Computed values

Rh2FeHf3 in P4/mmm, #123 was studied in AM05 (remark: doubtful), where its net magnetization equals 0.1 Bohr magnetons per atom.

MnSi6 in Cmcm, #63 (on the lattice of MnAl6) was studied in DFT (r2SCAN), where its net magnetization equals 0.4 Bohr magnetons per atom.

VAg3Sc3Se8 in R-3m, #166 was studied in DFT (LDA), where its net magnetization equals 0.1 Bohr magnetons per atom.

IrAg2BaF8 in P2/m, #10 was studied in DFT (LDA) (remark: doubtful: the smearing may have much effect on the result), where its net magnetization equals 0.0 Bohr magnetons per atom.

TiLiTl2Cl6 in P-3m1, #164 was studied in TASK, where its net magnetization equals 0.1 Bohr magnetons per atom.

Within PBEsol+SOC, SnInPd4Mn2 in R-3m, #166 (spins ferromagnetic) is found to have a net magnetization of 1.0 Bohr magnetons per atom.

As measured, CoFeCrGe (F-43m) has a saturation moment per atom of 0.75 μB (polycrystal, 5 K, M(H) in a PPMS). quaternary Heusler CoFeCrGe was studied in HISS, where its net magnetization equals 1.7 Bohr magnetons per atom.

TiV2CrN4 in Cmmm was studied in DFT-PBEsol (remark: doubtful), where its net magnetization equals 0.0 Bohr magnetons per atom.

NbNiGe2 in P4/nmm, #129 (spins alternating (110) planes) was studied in DFT-PBEsol, where its net magnetization equals 0.0 Bohr magnetons per atom.

In the lab, NiPdF6 (LiSbF6 type, R-3) shows a saturation moment per atom of 0.177 μB (4.2 K, magnetization vs 1/H). Within LDA+U, NiPdF6 in R-3, #148 (spins up-up-down-down) is found to have a net magnetization of 0.0 Bohr magnetons per atom.

Within AM05, Pt6Ti2B in Fm-3m, #225 is found to have a net magnetization of 0.0 Bohr magnetons per atom.

Sr2CoAl2O6 in C2/m was studied in PBEsol+SOC, where its net magnetization equals 0.3 Bohr magnetons per atom.

In experiments on unstrained MnCo2Sn (Fm-3m), the saturation moment per atom is 1.27 μB (saturation magnetisation). MnCo2Sn in Fm-3m (+3% uniaxial strain along [110], other dimensions held) was studied in DFT-PBEsol, where its net magnetization equals 1.3 Bohr magnetons per atom.

FeO in P63/mmc (spins parallel) was studied in DFT-PBEsol, where its net magnetization equals 2.0 Bohr magnetons per atom.

Ga3Mn2 in P-3m1, #164 (-2.4% biaxial strain in the (0001) plane) was studied in DFT-PBEsol, where its net magnetization equals 0.6 Bohr magnetons per atom.

Measurements on AuUSb2 (P4/nmm) find a saturation moment per atom of 0.2 μB (1.9 K, spontaneous magnetization). Within HSEsol, AuUSb2 in P4/nmm, #129 is found to have a net magnetization of 0.0 Bohr magnetons per atom.

Co2Te in Cmcm, #63 was studied in rVV10, where its net magnetization equals 0.7 Bohr magnetons per atom.

AlCoU in P-62m, #189 was studied in DFT (r2SCAN), where its net magnetization equals 0.5 Bohr magnetons per atom.

Experimentally, Cu2UGe2 (I4/mmm) has a saturation moment per atom of 0.176 μB. Within DFT (r2SCAN), Cu2UGe2 in I4/mmm, #139 is found to have a net magnetization of 0.5 Bohr magnetons per atom.

PuPd2Si2 in I4/mmm (+2.4% biaxial strain in the (110) plane, other dimensions held) was studied in LDA+SOC, where its net magnetization equals 0.0 Bohr magnetons per atom.

Within HSE06+D3(BJ), CrF5 in C2/m is found to have a net magnetization of 0.2 Bohr magnetons per atom.

Within DFT (r2SCAN), K2BaMnV2O8 in P-3m1 is found to have a net magnetization of 0.4 Bohr magnetons per atom.

Within hybrid DFT (HSE06), Pt3GdGe in P4mm, #99 (on the lattice of ScPt3Ge) is found to have a net magnetization of 1.4 Bohr magnetons per atom.

Within DFT (r2SCAN), Cu3Pt4Mn2Fe3 in P2/m, #10 is found to have a net magnetization of 1.0 Bohr magnetons per atom.